DFT results

NiPtP₄ (nickel platinum phosphide) (#33)
functional: r2SCAN meta-GGA
energy of formation: -0.59 eV per atom

GdMg₁₁Si₁₂O₃₅N (#6)
functional: r2SCAN meta-GGA
energy of formation: -2.77 eV per atom

TbCoP (P63/mmc), (11-24) surface, no spin
functional: r2SCAN meta-GGA
work function: 3.60 eV

Li₄CdGe₂TeS₆ (#9)
functional: HSE06 hybrid DFT
calculated least direct gap: 3.44 eV
calculated band gap with spin-orbit coupling: 3.29 eV

Sb₂O₅ (#15)
functional: r²SCAN+rVV10
energy of formation: -1.49 eV per atom
measured: formation enthalpy -971.9 kJ/mol (298 K)

ordered Hf₀.₅Zr₀.₅O₂ (#13)
functional: r2SCAN meta-GGA
mean surface energy of the equilibrium shape: 1.45 J/m²
share of the equilibrium shape on its main form of face: 23 %
flatness of the equilibrium shape: 1.1
elongation of the equilibrium shape: 1.05
sphericity of the equilibrium shape: 0.95
formation energy of a 5 nm particle: -3.597 eV per atom

UZrC₂ (uranium zirconium carbide) (#227), neutral vacancy on the C sublattice (V(C))
functional: r2SCAN meta-GGA
change of the net moment by a vacancy: -2.8 μB

GaSnI₄ (gallium tin iodide) (#12)
functional: r2SCAN meta-GGA
energy of formation: -0.55 eV per atom

Ni₃Ir₂Cu₂Pb intermetallic (#129)
functional: r2SCAN meta-GGA
energy of formation: 0.10 eV per atom

Co2NiSi6 (Immm)
functional: r2SCAN meta-GGA
density: 5.06 g/cm³
energy above competing phases: -5 meV/atom
cohesive energy: 5.11 eV/atom
states at Fermi level: 0.21 per eV per atom

ZrTiO4 (P2/c)
functional: r2SCAN meta-GGA
bulk modulus: 192 GPa
measured: ZrTiO4 (columbite-type (alpha-PbO2), disordered cations, Pbcn): bulk modulus 144 GPa (ceramic, 300 K, high-pressure x-ray diffraction)

MnNi₂Zn intermetallic (#225)
functional: r2SCAN meta-GGA
volume: 11.9 Å³ per atom

Mg₃₅Se (magnesium selenide) (#6)
functional: r2SCAN meta-GGA
energy of formation: -0.02 eV per atom

SrBiO₃ (strontium bismuth oxide) (#148)
functional: r2SCAN meta-GGA
density: 7.30 g/cm³
cohesive energy: 4.49 eV/atom

Li₂Sc₂Zr₅N₈ (lithium scandium zirconium nitride) (#164)
functional: r2SCAN meta-GGA
density: 5.77 g/cm³
energy above competing phases: 53 meV/atom
cohesive energy: 6.37 eV/atom
states at Fermi level: 0.20 per eV per atom

Ti₂Al₅Ge (titanium aluminum germanide) (#65)
functional: r2SCAN meta-GGA
mean energy of a set of vacancies: 1.74 eV

KNdCuWO₆ (#11)
functional: HSE06 hybrid DFT
remark: 4f levels left out
calculated least direct gap: 3.90 eV

LaRu₂AsN (#63)
functional: r2SCAN meta-GGA
volume: 16.2 Å³ per atom

Mg₅Pd₆Bi intermetallic (#123), (0 0 1) facet
functional: RPBE
adsorption energy of H by RPBE: -0.03 eV

LiMg3VSi3P8 (P-4)
functional: r2SCAN meta-GGA
density: 2.31 g/cm³
cohesive energy: 3.73 eV/atom

Ca2CuO2Cl (R-3m)
functional: r2SCAN meta-GGA
energy of formation: -2.44 eV per atom

Ta₃Se (tantalum selenide) (#130)
functional: r²SCAN+rVV10
volume: 19.2 Å³ per atom

CsCl-type RuSi (#221), (1 1 0) facet
functional: RPBE
remark: on (110), nearest to Ru
barrier to splitting gaseous H2 in RPBE: 0.17 eV

Ti₃Si₂N₆ (#166)
functional: r2SCAN meta-GGA
volume: 10.1 Å³ per atom